Q: What does hybrid DFT (HSE06) give for the K2SrZn2S4(010) surface (C2/m) (4.0 Å film)?
A: The calculated electronic band gap is 3.43 eV.

Q: What does hybrid DFT (HSE06) give for Mg8Ag2In (Imm2)?
A: The calculated electronic band gap is 0.00 eV.

Q: What does HISS give for the (110) surface of CrTaC2 (P4/mmm) (8.6 Å film)?
A: The calculated electronic band gap is 0.00 eV.

Task: estimate the hybrid DFT (HSE06) result for the SrScCuSSe2(110) surface (Cmcm) (7.5 Å film).
Answer: calculated electronic band gap 2.41 eV

Q: What does hybrid DFT (HSE06) give for the AuCu4(110) surface (I4/m) (16.5 Å film)?
A: The calculated electronic band gap is 0.00 eV.

Task: estimate the BEEF-vdW result for Pb5HgSe6 (C2/m).
Answer: calculated electronic band gap 0.24 eV

Task: estimate the DFT-LDA result for the (11-20) surface of CaScSe2 (R-3m) (3.9 Å film).
Answer: calculated electronic band gap 0.00 eV

Task: estimate the hybrid DFT (HSE06) result for a slab cut parallel to the (100) plane of YInGaN3 (about 11 Å thick (on the ordered crystal's own axes)).
Answer: calculated electronic band gap 2.36 eV

Task: estimate the optB88-vdW result for Zr6ZnSb2 (P-62m).
Answer: calculated electronic band gap 0.00 eV

Task: estimate the SCAN result for SrLaAsS (R3m).
Answer: calculated electronic band gap 1.03 eV

Q: What does DFT (r2SCAN) give for Ir2AuSi2 (I4/mmm)?
A: The calculated electronic band gap is 0.00 eV.

Task: estimate the r²SCAN+D3(BJ)-ATM result for Ta2Nb2W5 (Immm).
Answer: calculated electronic band gap 0.00 eV

Q: What does DFT (PBEsol) give for Ni3Cu5 (Cmmm)?
A: The calculated electronic band gap is 0.00 eV.

Q: What does DFT (PBEsol) give for the (110) surface of In2AsSb (I-42d) (6.7 Å film)?
A: The calculated electronic band gap is 0.20 eV.
In experiments on InAs0.50Sb0.50 (alloy, zinc blende, F-43m), the band gap is 0.11 eV (film, 5 K, magneto-infrared transmission).

Q: What does hybrid DFT (HSE06) give for a slab cut parallel to the (100) plane of SrScHfPt2 (about 9 Å thick)?
A: The calculated electronic band gap is 0.00 eV.

Q: What does AM05 give for MoSe2 (molybdenum diselenide) (Pa-3)?
A: The calculated electronic band gap is 0.00 eV.
Experimentally, MoSe2 (2H, P63/mmc) has a band gap of 1.1 eV (indirect, bulk).

Q: What does hybrid DFT (HSE06) give for Cs2AgPbBr3Cl3 (Fmm2)?
A: The calculated electronic band gap is 0.00 eV.

Q: What does hybrid DFT (HSE06) give for MnFe2Ni (I4/mmm)?
A: The calculated electronic band gap is 0.00 eV.

Q: What does DFT (PBEsol) give for the Sr5AgZn4(101) surface (P4/mmm) (3.7 Å film)?
A: The calculated electronic band gap is 0.00 eV.

Q: What does hybrid DFT (HSE06) give for a slab cut parallel to the (110) plane of La3CuO6 (about 10 Å thick (on the ordered crystal's own axes), with Se for the outermost O)?
A: The calculated electronic band gap is 1.17 eV.

Task: estimate the HISS result for the Pb2SeTe(100) surface (Pmn2_1) (11.4 Å film).
Answer: calculated electronic band gap 1.06 eV
Experimentally, bulk PbSe0.5Te0.5 (alloy, Fm-3m) has a band gap of 0.3 eV (300 K, optical gap).

Task: estimate the HISS result for the CaAl4(100) surface (I4/mmm) (4.3 Å film).
Answer: calculated electronic band gap 0.00 eV

Task: estimate the DFT-LDA result for the RbKZn2P2(11-20) surface (P-3m1) (10.1 Å film).
Answer: calculated electronic band gap 1.12 eV

Task: estimate the HSE06+D3 result for Sn3S5Se (Cm).
Answer: calculated electronic band gap 1.98 eV

Task: estimate the MGGAC result for the Pd3Ag2Sn(010) surface (Cmmm) (18.4 Å film).
Answer: calculated electronic band gap 0.00 eV

Task: estimate the DFT-LDA result for the YSc2Te4(001) surface (C2/m) (6.4 Å film).
Answer: calculated electronic band gap 0.00 eV

Q: What does WC give for the Mg2Pd3Zn(110) surface (P4/mmm) (8.4 Å film)?
A: The calculated electronic band gap is 0.00 eV.

Q: What does HISS give for Pt4S3Se5 (Cm)?
A: The calculated electronic band gap is 0.68 eV.

Task: estimate the GFN1-xTB (tight binding) result for B2PN (Amm2).
Answer: calculated electronic band gap 0.87 eV

Q: What does HISS give for the (10-10) surface of Cu5In (P-62m) (15.9 Å film)?
A: The calculated electronic band gap is 0.00 eV.

Task: estimate the DFT-LDA result for the (11-20) surface plane of CdCN2 (cadmium cyanamide) (R-3m) (5.3 Å film).
Answer: calculated electronic band gap 2.08 eV

Task: estimate the rev-vdW-DF2 result for a slab cut parallel to the (100) plane of SrInN (about 10 Å thick (on the ordered crystal's own axes)).
Answer: calculated electronic band gap 0.00 eV